First-principles data

crystal, space group, case, theory, remark, highest phonon wavenumber at q = 0 (without LO–TO splitting) [cm^-1], observed
monoclinic ScBrI2, "C2/m, #12", -, LDA, without LO-TO splitting, 268, -
tetragonal Cu3AsSe4, "I-42m, #121", "ε_[001] = +1.6%, uniaxial", r²SCAN, without LO-TO splitting, 225, -
monoclinic CoNiCu8, "P2/m, #10", -, PBEsol, without LO-TO splitting, 279, -
beta-GaTe, -, -, rVV10, without LO-TO splitting, 265, "GaTe (P63/mmc): highest zone-centre phonon 287.3 cm⁻¹ (film, 9 nm, Raman)"
trigonal GaAl5N3As3, "P3m1, #156", -, PBEsol, without LO-TO splitting, 706, -
tetragonal HfO2, "P42/nmc, #137", "ε_[110] = -1%, uniaxial", r²SCAN, without LO-TO splitting, 684, unstrained HfO2 (P21/c): highest zone-centre phonon 773 cm⁻¹ (Raman scattering)
hexagonal-diamond Ge, "P63/mmc, #194", "+2.4% equibiaxial strain in (11-20), other strain components zero", optB88-vdW, without LO-TO splitting, 259, "unstrained Ge (4-layer polytype, P63/mmc): highest zone-centre phonon 299 cm⁻¹ (powder, Raman)"
tetragonal ordered ZrTiSi0.25Ge0.75, "I4mm, #107", -, PET-MAD-S 1.6 (machine-learned potential), without LO-TO splitting, 321, -
orthorhombic MnAl, "Cmcm, #63", -, r²SCAN, without LO-TO splitting, 413, -
HfSiCSn, P3m1, on the lattice of GeSiCSn, HSE06, without LO-TO splitting, 638, -
In2GaAlAs4, P3m1, on the lattice of In2GaAlP4, PET-OMAD-S (machine-learned potential), without LO-TO splitting, 392, -
Co2Si, Fm-3m, -2% biaxial strain in the (001) plane, PBEsol, without LO-TO splitting, 453, -